[MACE-MPA-0 (machine-learned potential)] AgLiZr (P4/nmm): second-order elastic constant C44 = 28.76 GPa, polycrystalline Poisson's ratio ν (Hill average) = 0.308, aggregate compressional wave velocity VP = 3.536 km s⁻¹, isotropic aggregate VS = 1.864 km s⁻¹, θD^el = 233.2 K
[GGA-PBEsol] TlNaSe2 (P-6m2): second-order elastic constant C44 = 13.67 GPa, polycrystalline Poisson's ratio ν (Hill average) = 0.341, aggregate compressional wave velocity VP = 2.667 km s⁻¹, isotropic aggregate VS = 1.309 km s⁻¹, θD^el = 144.2 K
[GGA-PBEsol] Au3Pd2 (I4/mmm): second-order elastic constant C44 = 66.92 GPa, polycrystalline Poisson's ratio ν (Hill average) = 0.390, aggregate compressional wave velocity VP = 3.844 km s⁻¹, isotropic aggregate VS = 1.633 km s⁻¹, θD^el = 218.4 K
[PET-OMat-S (machine-learned potential)] W2IrNiCu2Al2 (P-4m2) (remark: doubtful: it relaxed to a cell whose proportions differ from the given one's by over 8%): second-order elastic constant C44 = 81.16 GPa, polycrystalline Poisson's ratio ν (Hill average) = 0.394, aggregate compressional wave velocity VP = 4.615 km s⁻¹, isotropic aggregate VS = 1.934 km s⁻¹, θD^el = 271.8 K
[rVV10] GaIn3Se4 (R3m): second-order elastic constant C44 = 9.45 GPa, polycrystalline Poisson's ratio ν (Hill average) = 0.284
[GGA-PBEsol] BiSnAg (F-43m): second-order elastic constant C44 = 4.37 GPa, polycrystalline Poisson's ratio ν (Hill average) = 0.443, aggregate compressional wave velocity VP = 2.885 km s⁻¹, isotropic aggregate VS = 0.925 km s⁻¹, θD^el = 105.2 K
[r²SCAN] L12 Ir3Sc (Pm-3m): second-order elastic constant C44 = 178.1 GPa, polycrystalline Poisson's ratio ν (Hill average) = 0.302, aggregate compressional wave velocity VP = 5.002 km s⁻¹, isotropic aggregate VS = 2.664 km s⁻¹, θD^el = 358.2 K
[PET-OMat-S (machine-learned potential)] MoCu3As2 (P-4m2): second-order elastic constant C44 = 25.89 GPa, polycrystalline Poisson's ratio ν (Hill average) = 0.366, aggregate compressional wave velocity VP = 4.643 km s⁻¹, isotropic aggregate VS = 2.137 km s⁻¹, θD^el = 291.0 K
[PET-OMAD-S (machine-learned potential)] Ta2WMo (P4/mmm): second-order elastic constant C44 = 50.92 GPa, polycrystalline Poisson's ratio ν (Hill average) = 0.383, aggregate compressional wave velocity VP = 4.300 km s⁻¹, isotropic aggregate VS = 1.873 km s⁻¹, θD^el = 247.8 K
[PET-MAD-S 1.6 (machine-learned potential)] La4GeP (P4/mmm): second-order elastic constant C44 = 5.23 GPa, polycrystalline Poisson's ratio ν (Hill average) = 0.452, aggregate compressional wave velocity VP = 3.235 km s⁻¹, isotropic aggregate VS = 0.958 km s⁻¹, θD^el = 104.0 K
[GGA-PBEsol] Bi2Ba3 (R-3): second-order elastic constant C44 = 13.42 GPa, polycrystalline Poisson's ratio ν (Hill average) = 0.269, aggregate compressional wave velocity VP = 2.666 km s⁻¹, isotropic aggregate VS = 1.498 km s⁻¹, θD^el = 140.0 K
[LDA] AlNi2Mg (Fm-3m): second-order elastic constant C44 = 103.6 GPa, polycrystalline Poisson's ratio ν (Hill average) = 0.317, aggregate compressional wave velocity VP = 6.279 km s⁻¹, isotropic aggregate VS = 3.248 km s⁻¹, θD^el = 471.2 K
[MACE-MPA-0 (machine-learned potential)] In3PTe2 (I4/mmm) (remark: doubtful: it relaxed to a cell whose proportions differ from the given one's by over 8%): second-order elastic constant C44 = 15.47 GPa, polycrystalline Poisson's ratio ν (Hill average) = 0.286, aggregate compressional wave velocity VP = 3.142 km s⁻¹, isotropic aggregate VS = 1.721 km s⁻¹, θD^el = 187.8 K
[PET-OMat-S (machine-learned potential)] GaLiNiBa (R3m): second-order elastic constant C44 = 5.92 GPa, polycrystalline Poisson's ratio ν (Hill average) = 0.369, aggregate compressional wave velocity VP = 3.172 km s⁻¹, isotropic aggregate VS = 1.445 km s⁻¹, θD^el = 170.4 K
[GGA-PBEsol] AlIn4Sb5 (I-4m2): second-order elastic constant C44 = 28.28 GPa, polycrystalline Poisson's ratio ν (Hill average) = 0.288, calculated Vickers hardness (empirical relation) = 3.293 GPa, aggregate compressional wave velocity VP = 3.676 km s⁻¹, isotropic aggregate VS = 2.004 km s⁻¹, θD^el = 206.5 K
[PET-MAD-S 1.6 (machine-learned potential)] PbGeSi3 (R3m): second-order elastic constant C44 = 30.97 GPa, polycrystalline Poisson's ratio ν (Hill average) = 0.267, aggregate compressional wave velocity VP = 4.735 km s⁻¹, isotropic aggregate VS = 2.671 km s⁻¹, θD^el = 304.5 K
[PET-OMat-S (machine-learned potential)] InAl4P2Sb3 (R3m): second-order elastic constant C44 = 24.98 GPa, polycrystalline Poisson's ratio ν (Hill average) = 0.278, calculated Vickers hardness (empirical relation) = 4.160 GPa, aggregate compressional wave velocity VP = 4.763 km s⁻¹, isotropic aggregate VS = 2.640 km s⁻¹, θD^el = 290.8 K
[MACE-MPA-0 (machine-learned potential)] In2YCsI6 (R3): second-order elastic constant C44 = 3.37 GPa, maximum phonon frequency at Γ (simulation cell) = 131.6 cm-1, polycrystalline Poisson's ratio ν (Hill average) = 0.362
[PET-OMat-S (machine-learned potential)] ZnHg2Cd2S5 (I-4m2): second-order elastic constant C44 = 27.12 GPa, polycrystalline Poisson's ratio ν (Hill average) = 0.346, aggregate compressional wave velocity VP = 3.759 km s⁻¹, isotropic aggregate VS = 1.825 km s⁻¹, θD^el = 208.3 K
[PET-MAD-S 1.6 (machine-learned potential)] GaZnBaSi2 (I-4m2): second-order elastic constant C44 = 48.18 GPa, polycrystalline Poisson's ratio ν (Hill average) = 0.283, aggregate compressional wave velocity VP = 4.367 km s⁻¹, isotropic aggregate VS = 2.403 km s⁻¹, θD^el = 290.2 K
[r²SCAN] In3Co2Ni (P4/mmm) (remark: doubtful): second-order elastic constant C44 = 76.93 GPa, polycrystalline Poisson's ratio ν (Hill average) = 0.303, aggregate compressional wave velocity VP = 4.675 km s⁻¹, isotropic aggregate VS = 2.487 km s⁻¹, θD^el = 334.8 K
[MACE-MPA-0 (machine-learned potential)] AlZn2CuTe4 (I-42m): second-order elastic constant C44 = 29.03 GPa, polycrystalline Poisson's ratio ν (Hill average) = 0.302, aggregate compressional wave velocity VP = 3.757 km s⁻¹, isotropic aggregate VS = 2.002 km s⁻¹, θD^el = 216.5 K
[PET-OMAD-S (machine-learned potential)] NbTiCN (R-3m): second-order elastic constant C44 = 191.8 GPa, polycrystalline Poisson's ratio ν (Hill average) = 0.249, aggregate compressional wave velocity VP = 8.481 km s⁻¹, isotropic aggregate VS = 4.900 km s⁻¹, θD^el = 746.0 K [experimental value: NbTiCN (alloy, Fm-3m): Poisson's ratio 0.22 (sound velocity)]
[SevenNet-l3i5 (machine-learned potential)] Al7P4Sb3 (R3): second-order elastic constant C44 = 27.88 GPa, polycrystalline Poisson's ratio ν (Hill average) = 0.289, calculated Vickers hardness (empirical relation) = 4.627 GPa, aggregate compressional wave velocity VP = 5.619 km s⁻¹, isotropic aggregate VS = 3.063 km s⁻¹, θD^el = 349.6 K
[SOGGA] GaAuTe2 (I-42d): second-order elastic constant C44 = 27.56 GPa, polycrystalline Poisson's ratio ν (Hill average) = 0.340, aggregate compressional wave velocity VP = 3.372 km s⁻¹, isotropic aggregate VS = 1.659 km s⁻¹, θD^el = 180.4 K
[PET-MAD-S 1.6 (machine-learned potential)] Zr2CN4 (P-3m1): second-order elastic constant C44 = 16.27 GPa, polycrystalline Poisson's ratio ν (Hill average) = 0.400, aggregate compressional wave velocity VP = 6.830 km s⁻¹, isotropic aggregate VS = 2.790 km s⁻¹, θD^el = 404.4 K
[PET-OMAD-S (machine-learned potential)] MgMoPd6 (P4/mmm): second-order elastic constant C44 = 99.35 GPa, polycrystalline Poisson's ratio ν (Hill average) = 0.305, aggregate compressional wave velocity VP = 5.153 km s⁻¹, isotropic aggregate VS = 2.731 km s⁻¹, θD^el = 370.9 K
[EAM (force field)] PdMoTi4 (P4/mmm) (remark: doubtful: the cell is unstable against strain in DFT): second-order elastic constant C44 = 87.37 GPa, polycrystalline Poisson's ratio ν (Hill average) = 0.350, aggregate compressional wave velocity VP = 5.695 km s⁻¹, isotropic aggregate VS = 2.733 km s⁻¹, θD^el = 356.1 K
[PET-OMAD-S (machine-learned potential)] Mg4GeSn (R-3m): second-order elastic constant C44 = 30.36 GPa, polycrystalline Poisson's ratio ν (Hill average) = 0.240, aggregate compressional wave velocity VP = 4.945 km s⁻¹, isotropic aggregate VS = 2.893 km s⁻¹, θD^el = 333.7 K
[PET-OMAD-S (machine-learned potential)] SnMo2C (P-6m2): second-order elastic constant C44 = 66.04 GPa, polycrystalline Poisson's ratio ν (Hill average) = 0.324, aggregate compressional wave velocity VP = 5.649 km s⁻¹, isotropic aggregate VS = 2.885 km s⁻¹, θD^el = 397.7 K
[MACE-MPA-0 (machine-learned potential)] CaBaLi2Sb2 (P-3m1): second-order elastic constant C44 = 27.80 GPa, polycrystalline Poisson's ratio ν (Hill average) = 0.207, aggregate compressional wave velocity VP = 4.050 km s⁻¹, isotropic aggregate VS = 2.461 km s⁻¹, θD^el = 266.8 K
[PET-OMat-S (machine-learned potential)] Al2MgSe4 (I-4): second-order elastic constant C44 = 29.99 GPa, polycrystalline Poisson's ratio ν (Hill average) = 0.252, aggregate compressional wave velocity VP = 4.101 km s⁻¹, isotropic aggregate VS = 2.362 km s⁻¹, θD^el = 263.0 K